## Ga₂AlPSb₂ in #119, neutral antisite Sb on the Ga sublattice, 30-atom cell
GW (G₀W₀@r²SCAN) results
theoretical widest gap in the density of states around EF: 0.667 eV
theoretical gap between the highest occupied and lowest unoccupied levels: 0.667 eV

## Ba2Pd3Ga4Sn in C222
AM05 results
density of states within about 0.4 eV of the Fermi energy: 0.527 states/eV per atom

## Cu₅Sb in #12, As substituting for Sb, 1 in 6
PBEsol results
energy of substitution: -0.17 eV

## monoclinic Sr₂CaWO₆, Ba substituting for Sr, 1 in 8
HISS+SOC results
theoretical widest gap in the density of states around EF: 5.434 eV
theoretical gap between the highest occupied and lowest unoccupied levels: 5.434 eV
measured: undoped Sr2CaWO6 (P21/c): optical gap = 3.6 eV (at room temperature, from the onset of optical absorption)

## SrGa₂B₂O₇ in #155, Ge substituting for Ga, 12.5% Ge
HSE06 results
theoretical widest gap in the density of states around EF: 3.871 eV
theoretical gap between the highest occupied and lowest unoccupied levels: 1.159 eV
cell spin magnetic moment: 1 Bohr magnetons
largest single-site spin moment (m_max): 0.284 Bohr magnetons

## CrSeBr, S substituting for Se in a sheet, 1 in 12
PET-OMat-S (machine-learned potential) results
energy of substitution: -0.25 eV

## Y₂BiO₂ in #69
PBEsol results
remark: doubtful: it relaxed to a cell whose proportions differ from the given one's by over 8%
density of states within about 0.4 eV of the Fermi energy: 0.137 states/eV per atom

## PtGe₂ in #2, neutral Pt vacancy, 36-atom cell, Ge-rich
PBEsol results
defect formation energy: 1.63 eV

## InGeS₃ in #12
MACE-MPA-0+D3(BJ) (machine-learned potential) results
E_f: -0.47 eV/atom

## Pt₂Pd₄GeSi₂ in #1, Cu substituting for Pt (3-fold site), 1 in 6
PBEsol results
energy of substitution: 0.66 eV

## Ag2TeS in Cmc21, (100) surface, 4.4 Å film
SG4 results
remark: doubtful: it includes the strain energy of another functional's geometry
surface energy: 0.26 J m⁻²

## Pb5ZnS5Te in P1, neutral S vacancy (site 1 of 5), 24-atom cell
r²SCAN results
average outward displacement of the defect's nearest neighbors: -0.081 angstrom
maximum atomic displacement in the host lattice: 0.529 angstrom